We ran PET-OMAD-S (machine-learned potential) on Hf5NbC6 (C2/m) (+1.2% biaxial strain in the (001) plane) and found that its energy relative to the unstrained cell is 4.693 meV/atom and its mean in-plane stress, positive in tension is 5.136 GPa.
When antiperovskite Sc3BIn (Pm-3m) is calculated with DFT (PBEsol), the density is 4.353 g/cm³, the mean distance to the nearest neighbour is 2.508 Å, the lattice constant a is 4.632 Å and the mean distance from the In site to its 12 nearest neighbours is 3.275 Å. As measured, it has a = 4.56 Å (diffraction).
We ran HSE06@PBE on tantalum pentoxide (Ta2O5) (C2/m) ((001) plane strained biaxially by -0.5%) and found that its theoretical band gap is 3.9 eV. As measured, unstrained Ta2O5 (Amm2) has a band gap of 4.0 eV (powder, diffuse reflectance).
When PrLuAgZn (P4mm) (on the lattice of PrScAgZn) is calculated with DFT (r2SCAN) (remark: doubtful), the magnetic moment is 0.7 μB/atom.